{"compound": "orthorhombic Mg3Te2Se", "space_group": "#71", "method": "DFT-HSE06", "V/N [Å3/atom]": 24.2}
{"compound": "tetragonal PtAu3", "space_group": "#123", "method": "BEEF-vdW", "V/N [Å3/atom]": 17.9}
{"compound": "tetragonal SrCu2O2", "space_group": "#141", "system": "ε_[001] = -2%, uniaxial", "method": "DFT-PBEsol", "V/N [Å3/atom]": 14.3}
{"compound": "orthorhombic BaMgAg2Au", "space_group": "#44", "method": "DFT-HSE06", "V/N [Å3/atom]": 25.6}
{"compound": "orthorhombic CdHg3ZnS5", "space_group": "#44", "system": "under 2 GPa pressure", "method": "DFT-PBEsol", "V/N [Å3/atom]": 23.2}
{"compound": "rhombohedral HfSn2Se6", "space_group": "#148", "system": "under 2 GPa pressure", "method": "rVV10", "V/N [Å3/atom]": 25.6}
{"compound": "tetragonal Mg3BN3", "space_group": "#123", "method": "MS1", "V/N [Å3/atom]": 10.7, "measured": "Mg3BN3 (P63/mmc): volume = 12.46 Å³/atom (diffraction)"}
{"compound": "monoclinic Mg2Sn2GeO8", "space_group": "#5", "method": "AM05", "V/N [Å3/atom]": 11.9}